Computed values

Ga-I, +1% axial strain in the [100] direction; DFT (PBE); average DOS within approximately ±0.2 eV of the Fermi level: 0.225 states/eV per atom; avg. Fermi velocity v$_F$: 7.855 10⁵ m/s; tension-positive uniaxial stress: 0.766 GPa
orthorhombic Al$_3$N$_2$P (#44); DFT (PBEsol) (remark: without LO-TO splitting); maximum zone-center phonon frequency (no LO-TO splitting): 652 cm⁻¹
rock-salt ScN (Fm-3m); WC (remark: without LO-TO splitting); maximum zone-center phonon frequency (no LO-TO splitting): 312 cm⁻¹ [measured: ScN (Fm-3m): highest zone-centre phonon = 340.7 cm⁻¹ (film, spectroscopic ellipsometry)]
Pb2ZnTe3 (P-3m1); DFT (PBEsol) (remark: without LO-TO splitting); maximum zone-center phonon frequency (no LO-TO splitting): 125 cm⁻¹
rhombohedral ScInN$_2$ (#160); DFT (PBEsol); lowest zone-center optical phonon frequency (negative if imaginary): 106.4 cm⁻¹; ε$_∞$ (isotropic average): 7.104; static refractive index n(0) averaged over directions: 2.665
PbFCl-type PbFI; PET-OMAD-S (machine-learned potential); volume: 26 A^3/atom [measured: volume = 26.33 Å³/atom (293 K, diffraction)]
tetragonal Mg$_3$STe$_2$ (#119); PET-MAD-S 1.6+D3(BJ) (machine-learned potential); bulk modulus B$_0$: 43 GPa
tetragonal GaAl$_2$P$_3$ (#119), +1.6% strain along [001], no Poisson relaxation; PET-OMat-S (machine-learned potential); elastic strain energy: 2.038 meV atom⁻¹; tension-positive uniaxial stress: 1.956 GPa
tetragonal YScInN$_3$ (#107); DFT (PBEsol); m$_h$* (harmonic average over directions): 0.375 m₀; shear modulus (VRH average): 110.8 GPa; isotropic Young's modulus in the Voigt–Reuss–Hill (VRH) scheme: 275.3 GPa; elastic stiffness c11: 345.7 GPa; elastic stiffness c12: 75.75 GPa
cubic TiMo (#221), using the TiRu cell parameters; DFT (PBE); computed band gap: 0.0 eV
Zr3HfN4 (Cmmm); DFT (PBEsol); bulk modulus B$_0$: 273 GPa
trigonal MgZnSSe (#156); DFT (PBEsol) (remark: without LO-TO splitting); maximum zone-center phonon frequency (no LO-TO splitting): 345 cm⁻¹